Simulation summary

According to HSE06@PBE, ordered W0.75Mo0.25O3 (Pmm2) (under uniaxial strain of -1.5% in the [001] direction) has a calculated smallest direct gap of 2.008 eV.
According to LDA, hcp Y (P6_3/mmc) (under uniaxial strain of +1.5% in the [11-20] direction) has a volume of 30.3 Å³ per atom. In the lab, unstrained Y (P63/mmc) shows a volume of 33.79 Å³/atom (diffraction).
According to SevenNet-l3i5 (machine-learned potential), AlInO3 (R-3c) has an elastic constant C44 of 86.59 GPa, a Poisson's ratio (Hill average) of 0.341, a longitudinal speed of sound in a polycrystal of 6.407 km/s, a transverse speed of sound in a polycrystal of 3.149 km/s and an elastic Debye temperature of 484.4 K.
According to HSE06@PBE, Li2TaNbO6 (R3) (+1.6% biaxial strain in the (0001) plane) has a calculated band gap of 5.50 eV.
At the GGA-PBE level, ordered Ge0.5Si2.5N4 (Pm) ((001) biaxial strain, ε = -1.5%) shows a longest distance from N to its first shell of neighbours of 1.838 Å and a strain normal to the (001) plane of 1.078 %.
At the PBE+D3(BJ) level, ordered Mg0.5Cd0.5S0.5Te0.5 (P3m1) ((0001) biaxial strain, ε = +2%) shows an energy relative to the unstrained cell of 5.039 meV/atom and a mean in-plane stress, positive in tension of 1.377 GPa.
At the LDA level, ordered Sc0.5Al0.5N (C2/m) ([010]–[100] shear strain: +4.5%) shows a hole mass (harmonic mean over directions) of 0.415 m_e, an energy relative to the unstrained cell of 9.304 meV/atom and a shear stress of 6.896 GPa.
At the HSE level, ordered Sn0.5Si0.5S2 (P3m1) shows a calculated band gap of 1.73 eV.
According to PBE+D3(BJ), ordered InSe0.5S0.5 (P3m1) (P3m1 site ordering, fraction of unlike pairs = 33%) has a volume of 27.7 Å³ per atom.
According to GGA-PBEsol, ordered SnGe2Ta0.5Nb1.5Sb (I4mm) has a volume of 18.7 Å³ per atom.
According to PET-MAD-S 1.6 (machine-learned potential), ordered In0.5Ga0.5Bi (R3m) ((0001) biaxial strain, ε = -1.6%) has an energy relative to the unstrained cell of 4.613 meV/atom and a mean in-plane stress, positive in tension of -1.325 GPa.
At the SevenNet-0+D3(BJ) (machine-learned potential) level, BiSb3Se3Te3 (R3m) shows a volume of 29.3 Å³ per atom.
According to r²SCAN, GeBiGaSe4 (I-4m2) has a density of states at the Fermi level of 0.217 states/eV per atom.
At the PBE+U level, TlNaNiF4 (I4mm) shows a hole mass (harmonic mean over directions) of 1.143 m_e and a largest spin moment on one atom of 1.879 μB.
According to MACE-MPA-0 (machine-learned potential), CsCl-type MnNi (remark: without LO-TO splitting) has a highest zone-center phonon of 222 cm⁻¹.
According to SevenNet-l3i5 (machine-learned potential), NiO (P4_2/mmc) (under uniaxial strain of +2% in the [100] direction) has a volume of 11.7 Å³ per atom. In the lab, unstrained NiO (Fm-3m) shows a volume of 9.11 Å³/atom (diffraction).
At the MACE-MPA-0 (machine-learned potential) level, Al3Ga2CuO8 (P1) (remark: doubtful) shows a bulk modulus of 170 GPa.
At the GGA-PBE level, ordered In0.5Ga0.5Se0.5Te0.5 (Fmmm) (under uniaxial strain of +2.4% in the [100] direction) shows a lattice constant a of 6.800 Å, a lattice constant b of 11.69 Å, a lattice constant c of 11.91 Å, a density of 5.490 g/cm³, a mean distance to the nearest neighbour of 2.761 Å and a shortest distance from Ga to its first shell of neighbours of 2.476 Å.
At the WC+SOC level, CrW2 (P-3m1) (remark: doubtful) shows a mean Fermi velocity of 4.575 10⁵ m/s.
At the GGA-PBEsol level, a freestanding sheet of GeS (+2.4% in-plane uniaxial strain perpendicular to the shortest lattice vector) (remark: without LO-TO splitting) shows a highest zone-center phonon of 336 cm⁻¹.
According to GGA-PBEsol, ordered Sn0.5Si0.5Se2 (C2) has a volume of 30.6 Å³ per atom.
According to GGA-PBEsol, CeLi8O6 (R-3) has a calculated band gap of 2.58 eV.
At the r²SCAN level, Mn3Li5P4O16 (Pm) shows a magnetic moment of 0.50 μB per atom.
At the PBE+D3(BJ) level, ordered In0.75Ga0.25Se0.5S0.5 (R3m) ((0001) biaxial strain, ε = +2%) shows a strain normal to the (0001) plane of -1.463 %.
At the PBE+D3(BJ) level, W2Se3Te (Imm2) (-2.4% biaxial strain in the (010) plane) shows a volume of 20.3 Å³ per atom.
According to GGA-PBEsol, Cu4AgNi (Cm) has a volume of 12.1 Å³ per atom.
According to WC, B20 CoSi (P2_13) ((001) biaxial strain, ε = -1%) has a calculated band gap of 0.00 eV.
At the GGA-PBE level, ordered In0.5Ga0.5Sb (P3m1) shows a volume of 33.3 Å³ per atom.
According to MS2, Zn3PAs (Cmme) has a calculated band gap of 0.00 eV.
At the GGA-PBEsol level, InCsClBr (P4mm) shows a calculated smallest direct gap of 2.747 eV.
At the PBE+D4 level, CuAlCl4 (P2/m) (+1.2% uniaxial strain along [100]) shows a calculated band gap of 1.45 eV. Experimentally, unstrained CuAlCl4 (P-42c) has an optical gap of 4.39 eV (powder, diffuse reflectance).
According to GW (G₀W₀@PBE), CsPbCl2Br (P4/mmm) (-3% uniaxial strain along [100]) has a calculated smallest direct gap of 2.477 eV. When unstrained CsPbCl2Br (alloy, Pnma) is measured, the band gap is 2.88 eV.